When In2Pd6B (space group Fm-3m) is calculated with DFT-HSE06, the theoretical band gap is 0.00 eV. We ran DFT-PBEsol on HfPdNiGa (space group F-43m) and found that its density of states within about 0.2 eV of the Fermi level is 0.635 states/eV per atom and its mean Fermi velocity is 3.979 10⁵ m/s. We ran DFT-PBEsol on Ni3CuAl4 (space group Pmmm) and found that its reflectance at 589 nm is 53.38 %, its refractive index at 589 nm is 3.118, its extinction coefficient at 589 nm is 3.130, its refractive index at 193 nm is 1.359 and its extinction coefficient at 193 nm is 2.278. When Zn3Se2Te (space group P3m1) is calculated with HSEsol, the mean electron effective mass is 0.12 m_e. When AlTeF (space group P-1) is calculated with rev-vdW-DF2, the bulk modulus is 22 GPa. We ran DFT-r2SCAN on ZrSi2 (space group Cmcm) (+0.75% uniaxial strain along [100]) and found that its longest distance from Zr to its first shell of neighbours is 2.987 Å and its mean transverse strain is -0.201 %. When Co2Ru2GeSi (space group P4mm) is calculated with DFT-r2SCAN (remark: doubtful), the volume is 13.8 Å³/atom. We ran HISS on C6H10S2 (space group P21/c) (-0.75% isotropic strain within the (001) plane) and found that its theoretical band gap is 5.27 eV. When Re4Fe7RhSi4 (space group P-43m) is calculated with DFT-PBEsol, the density is 11.72 g/cm³, the mean distance to the nearest neighbour is 2.450 Å, the lattice constant a is 5.763 Å and the mean distance from the Re site to its 14 nearest neighbours is 2.663 Å. We ran TASK on C17H22B10 (space group P-1) (pressure: 0.5 GPa) (remark: doubtful) and found that its mean electron effective mass is 5.82 m_e. We ran DFT-r2SCAN on ThBi (space group Pm-3m) and found that its volume is 30.6 Å³/atom. When barium digermanide (space group P-3m1) (same cell size and shape as BaSi2) is calculated with DFT-r2SCAN, the mean distance to the nearest neighbour is 2.754 Å and the mean distance from the Ge site to its 3 nearest neighbours is 2.516 Å. When Pb4CdS3Se2 (space group I4/mmm) (-1.2% axial strain in the [001] direction) is calculated with DFT-PBEsol, the volume is 25.7 Å³/atom. When chrysene (C18H12) (pressure: 1 GPa) is calculated with rVV10, the hole mass (harmonic mean over directions) is 1.678 m_e. When europium hydride chloride (space group P4/nmm) (+1% axial strain in the [110] direction) is calculated with DFT-PBEsol (remark: doubtful: the gap is so narrow that the bands may be crossed or inverted), the theoretical band gap is 0.09 eV. When CdSnMg2O4 (space group Pmm2) is calculated with DFT-r2SCAN (remark: doubtful: it includes the strain energy of another functional's geometry), the formation energy is -1.78 eV/atom. We ran PET-MAD-S 1.6 (machine-learned potential) on LaZrN2 (space group R-3m) (+0.75% isotropic strain within the (0001) plane) and found that its energy relative to the unstrained cell is 1.424 meV/atom and its mean in-plane stress, positive in tension is 2.067 GPa. When PdPt4 (space group C2/m) is calculated with DFT-r2SCAN, the shortest distance from Pd to its first shell of neighbours is 2.771 Å and the longest distance from Pd to its first shell of neighbours is 2.795 Å. We ran DFT-r2SCAN on bismuth iridate (space group Fd-3m) (+1.5% isotropic strain within the (111) plane) and found that its reflectance at 589 nm is 12.14 %, its refractive index at 589 nm is 2.013, its extinction coefficient at 589 nm is 0.294, its refractive index at 193 nm is 1.649 and its extinction coefficient at 193 nm is 1.786. When Ag2PdSn (space group P21/m) (applied [010]–[100] shear of +4.5%) is calculated with DFT-r2SCAN, the mean distance to the nearest neighbour is 2.799 Å, the shortest distance from Pd to its first shell of neighbours is 2.748 Å and the longest distance from Pd to its first shell of neighbours is 3.086 Å. When Mn5Au3 (space group P4/mmm) is calculated with DFT (LDA) (remark: not the ground state), the density of states within about 0.2 eV of the Fermi level is 1.001 states/eV per atom, the spin polarisation near the Fermi level is 15.48 % and the largest spin moment on one atom is 3.533 μB. When Sr2PI (space group R-3m) (same cell size and shape as Sr2AsI) is calculated with DFT-r2SCAN, the bulk modulus is 26 GPa. When CHBr3 (space group P63) (pressure: 8 GPa) is calculated with GLLB-SC, the mean electron effective mass is 0.74 m_e. When In2Al4P5Sb (space group P3m1) (+1% biaxial strain in the (10-10) plane) is calculated with DFT-HSE06, the theoretical smallest direct gap is 1.163 eV, the energy relative to the unstrained cell is 2.200 meV/atom and the mean in-plane stress, positive in tension is 1.493 GPa. When MgIrLi2 (space group I4/mmm) is calculated with optB86b-vdW (remark: doubtful), the density of states within about 0.2 eV of the Fermi level is 0.473 states/eV per atom and the mean Fermi velocity is 4.488 10⁵ m/s. When Sr2CdH6 (space group P-3m1) (same cell size and shape as Sr2MgH6) is calculated with SevenNet-0 (machine-learned potential), the bulk modulus is 47 GPa. When diamond-cubic germanium is calculated with WC, the volume is 22.9 Å³/atom. As measured, it has a volume of 22.64 Å³/atom (298 K, diffraction). When Ti4Pt2Si3Ge (space group Amm2) is calculated with DFT-r2SCAN, the volume is 14.9 Å³/atom. When Ga3Al3Sb2PAs3 (space group Cm) (-3% axial strain in the [100] direction) is calculated with DFT-r2SCAN, the hole mass (harmonic mean over directions) is 0.188 m_e, the energy relative to the unstrained cell is 7.933 meV/atom and the uniaxial stress, positive in tension is -3.410 GPa. We ran DFT-PBEsol on CuMoSe4 (space group P-1) (remark: without LO-TO splitting) and found that its highest zone-center phonon frequency is 303 cm-1. When Ruddlesden–Popper K3Cd2F7 is calculated with PET-MAD-S 1.6 (machine-learned potential), the formation energy is -2.75 eV/atom. When tin carbide (space group R3m) is calculated with DFT-r2SCAN, the volume is 16.1 Å³/atom.